First-principles data

Na2C2O5 (#38); HSE; volume: 12 Å^3/atom
IrSeBr (#12); r²SCAN+D4; volume: 23 Å^3/atom
Na3Mn2NiP3 (#59); r²SCAN; volume: 17 Å^3/atom
Ti3Be3Al (Cmcm); GGA-PBE; volume: 13 Å^3/atom
CsLuCdTe3 (#63); r²SCAN; volume: 38 Å^3/atom [expt.: volume = 36.40 Å³/atom (293 K, diffraction)]
rubidium hexaiodostannate (#225); GGA-PBE; volume: 47 Å^3/atom [expt.: volume = 43.36 Å³/atom (diffraction)]
Nb5P3N (#193); r²SCAN; volume: 14 Å^3/atom
BaPoO3 (#167); r²SCAN; volume: 17 Å^3/atom